Calculations on Zr2GaC in P63/mmc (anion: C) with r²SCAN yield an energy of hydrolysis to CH4 of -2.73 eV per H₂O.
Calculations on the (100) surface of CaBi2Ta2O9 in Cmc21 with r²SCAN yield a surface energy of 0.84 J/m2.
With r2SCAN+U, we obtain for a (201)-oriented surface of Na$_2$SrMnV$_2$O$_8$ in P2$_1$/c a surface energy of 0.76 J/m2.
With HSE06, we obtain for Al2Te2Se in Cc a computed band gap of 2.96 eV.
Calculations on a (130)-oriented surface of Hf$_4$GaN$_2$ in Cmcm with PBEsol yield a work function of 3.78 eV.
Calculations on monoclinic Sr2CdWO6 with derived from HSE06, and from the study of doping limits (r2SCAN, against HSE06's band edges) yield a span between the two doping limits of 2.13 eV.
With r²SCAN, we obtain for Ca$_3$Al$_2$Si$_2$ in Immm an energy of the cheapest swap of two unlike atoms of 0.48 eV.
Calculations on Cd$_4$ZnO$_5$ in R3m with HSE06 yield a computed band gap of 1.08 eV. Experimentally, Cd0.8Zn0.2O (alloy, Fm-3m) has an optical gap of 2.52 eV (film, Optical gap).
Calculations on CaAgF$_3$ in R3c with HSE06 yield a computed band gap of 4.32 eV.
Calculations on a (111)-oriented surface of Zr$_4$BN$_3$ in Cmcm with r2SCAN+rVV10 yield a surface energy of 2.00 J/m2.
With r²SCAN, we obtain for CaY$_2$BeO$_5$ in P2$_1$/c a shear modulus of 72 GPa and a Young's modulus of 172 GPa.
With G0W0@r2SCAN, we obtain for the mercury beryllium telluride HgBeTe2 in No. 122 a computed band gap by G0W0 of 2.09 eV.
Calculations on the (0001) surface of B6As in R-3m (atoms: as cut) with band alignment in G0W0 (on r2SCAN's bands) (remark: a learned potential puts a cut that couldn't be used 0.38 J/m² lower) yield an ionisation energy by G0W0 of 7.54 eV and an electron affinity by G0W0 of 3.97 eV.
Calculations on a (310)-oriented surface of HfTi$_4$N$_4$ in I4/m with r²SCAN yield a surface energy of 1.61 J/m2.
Calculations on the (110) surface of Sc4Rh7Ge6 in Im-3m with r²SCAN yield a surface energy of 1.84 J/m2.
Calculations on Mg$_8$Al$_{15}$RuO$_{32}$ in R-3m with r²SCAN (remark: the magnetic order is undecided) yield a largest atomic moment of 0.65 μB, a magnetisation of 0.02 T and a lead of parallel spins over the best other order of 0.0 meV per magnetic atom.
With r²SCAN, we obtain for Cd$_{31}$CoO$_{16}$Te$_{16}$ in C2 a shear modulus of 15 GPa and a Young's modulus of 42 GPa.
Calculations on Ti$_3$Al$_3$C$_5$ in P6$_3$/mmc with r²SCAN yield a bulk modulus of 213 GPa.
With r2SCAN+rVV10, we obtain for RhIn31Sb32 in P-43m a net moment of 0.00 μB/atom.
With r²SCAN, we obtain for ScNi$_2$Si$_2$ in I4/mmm a shear modulus of 68 GPa and a Young's modulus of 178 GPa.
With r²SCAN, we obtain for a (102)-oriented surface of calcium metaborate-I a surface energy of 0.59 J/m2.
Calculations on the (211) surface of MgSnBi2 in I-42d with r2SCAN+rVV10 yield a surface energy of 0.50 J/m2.
With r²SCAN, we obtain for a (11-1)-oriented surface of CuZn$_{18}$W$_{17}$N$_{36}$ in P3m1 a surface energy of 1.87 J/m2.
Calculations on HfZn3 in Pm-3m with r²SCAN yield an energy of formation of -0.22 eV/atom.
With r²SCAN, we obtain for Ba7B4S13 in C2/c an energy of formation of -1.75 eV/atom.
Calculations on Hf6N in P-31m with r²SCAN yield a volume of 19.6 Å³/atom.
With r²SCAN, we obtain for La$_3$Sn in Pm-3m a volume of 32.2 Å³/atom. In experiments on it, the volume is 33.65 Å³/atom (diffraction).
Calculations on Pt$_{31}$MoS$_{32}$ in Imm2 with r²SCAN yield a volume of 18.8 Å³/atom.
Calculations on K in an interstitial position in scandium sesquioxide in R-3c with r²SCAN yield a change of the cell's net moment with one K atom added of 1 μB.
Calculations on CsSn$_2$Br$_5$ in I4/mcm with r2SCAN+rVV10 yield a density of 4.73 g/cm³, an energy above competing phases of -21 meV/atom and a cohesive energy of 3.07 eV/atom.
With r²SCAN, we obtain for S in an interstitial position in Zr$_3$Al$_3$C$_5$ in P6$_3$/mmc a change of the cell's net moment with one S atom added of 0.00 μB.
Calculations on a (110)-oriented surface of UReB$_4$ in Pbam with r2SCAN+rVV10 yield a work function of 3.37 eV.